First-principles data

At the HSE06 level, Ta2ZrMoP4 in Pmm2 (using the Ta2NbMoP4 cell parameters) shows a calculated band gap of 0.00 eV.
In the lab, unstrained AgGaSe2 (I-42d) shows a band gap of 1.8 eV. According to TASK, chalcopyrite AgGaSe2 in I-42d (+1.6% uniaxial strain along [110]) has a calculated band gap of 1.51 eV.
According to r2SCAN+rVV10, LuTaO4 in P2/c has a calculated band gap of 4.86 eV.
At the HSE06 level, Heusler MnRh2Sn in Fm-3m shows a calculated band gap of 0.00 eV.
At the HSE06 level, SrRhZn in Imma shows a calculated band gap of 0.00 eV.
According to r2SCAN, InYCu4 in F-43m has a calculated band gap of 0.00 eV.
According to AM05, Zr4GaSiC2 in P-6m2 has a calculated band gap of 0.00 eV.
In the lab, AgGaO2 (R-3m) shows an optical gap of 2.4 eV (powder, optical onset). At the GW (G₀W₀@HSE06) level, α-AgGaO2 in R-3m shows a calculated band gap of 2.43 eV.
At the HSE06 level, BaPdZnSi in R3m shows a calculated band gap of 0.00 eV.
According to evGW0@PBEsol, K4NiP2S8 in P-1 has a calculated band gap of 3.06 eV.
At the HISS level, K2Li4BiSb in Pmm2 shows a calculated band gap of 1.34 eV.
According to OFR2, RhPt2Zn in Cmmm has a calculated band gap of 0.00 eV.